DFT results

Task: estimate the r²SCAN+rVV10 result for ordered PbCdS1.5Se0.5 (R3m).
Answer: calculated electronic band gap 1.0 eV

Q: What does HISS give for TaSbRh6 (P4/mmm) (superlattice with a 2 + 2 repeat)?
A: The calculated electronic band gap is 0.0 eV.

Q: What does HSE12s give for a sheet of Te2Se (two layers, parallel, Te over Se)?
A: The calculated electronic band gap is 0.6 eV.

Task: estimate the HSE06 hybrid DFT result for delafossite CuGaO2 (R-3m).
Answer: calculated electronic band gap 2.4 eV
As measured, it has a band gap of 2.55 eV (powder, optical absorption).

Q: What does HSE06+D3 give for InSH (Pm)?
A: The calculated electronic band gap is 2.6 eV.

Task: estimate the DFT-LDA result for SrS3 (Aea2).
Answer: calculated electronic band gap 1.0 eV

Q: What does QSGW give for LiNbO3-type LiTaO3?
A: The calculated electronic band gap is 6.7 eV.
In the lab, it shows a band gap of 4.71 eV (UV absorption edge).

Task: estimate the r2SCAN meta-GGA result for LaYN2 (P4/nmm) (2 + 2 superlattice).
Answer: calculated electronic band gap 0.1 eV

Task: estimate the revPBE0 result for ordered ReAl0.5Ga0.5Si (P4mm) (superlattice with a 1 + 1 repeat).
Answer: calculated electronic band gap 1.6 eV

Q: What does HSE06 hybrid DFT give for Ti4CO2N (P4/mmm) (superlattice with a 2 + 2 repeat)?
A: The calculated electronic band gap is 0.0 eV.

Q: What does DD-r²SCANH give for CsSrSb (P4/nmm)?
A: The calculated electronic band gap is 2.4 eV.

Task: estimate the optPBE-vdW result for BeMgCdSSe2 (Pmm2) (superlattice with a 1 + 1 repeat).
Answer: calculated electronic band gap 1.8 eV

Task: estimate the HSE06 hybrid DFT result for HgGeS (Pmmn).
Answer: calculated electronic band gap 0.0 eV

Q: What does HSE06 hybrid DFT give for wurtzite-derived Mg2PN3?
A: The calculated electronic band gap is 5.1 eV.
In the lab, it shows a band gap of 5.0 eV (powder, diffuse reflectance).

Q: What does HSE06 hybrid DFT give for LiBSe2 (I-42d)?
A: The calculated electronic band gap is 2.9 eV.

Q: What does DFT-LDA give for Ba2Au3Al4As (P-4m2)?
A: The calculated electronic band gap is 0.0 eV.

Q: What does vdW-DF give for ordered Cu2GeSe1.5S1.5 (Pmm2) (superlattice with a 1 + 1 repeat)?
A: The calculated electronic band gap is 0.0 eV.

Q: What does HSE06 hybrid DFT give for Cu3In (I4/mmm)?
A: The calculated electronic band gap is 0.0 eV.

Task: estimate the DFT (PBEsol) result for Y8ON (P-1) (superlattice with a 2 + 2 repeat).
Answer: calculated electronic band gap 0.0 eV

Q: What does PBEsol+DMFT give for LaV2Si2C (P4/mmm)?
A: The calculated electronic band gap is 0.0 eV.

Q: What does HSE06 hybrid DFT give for BaSrMgZnN (Pmmm) (superlattice with a 1 + 1 repeat)?
A: The calculated electronic band gap is 0.0 eV.

Task: estimate the SOGGA result for TaNbCr3Co (P2/m) (superlattice with a 1 + 1 repeat).
Answer: calculated electronic band gap 0.0 eV

Q: What does PBEsol+DMFT give for CdTiAl2 (P4/mmm)?
A: The calculated electronic band gap is 0.0 eV.

Q: What does r2SCAN meta-GGA give for CeCuSi (P63/mmc)?
A: The calculated electronic band gap is 0.0 eV.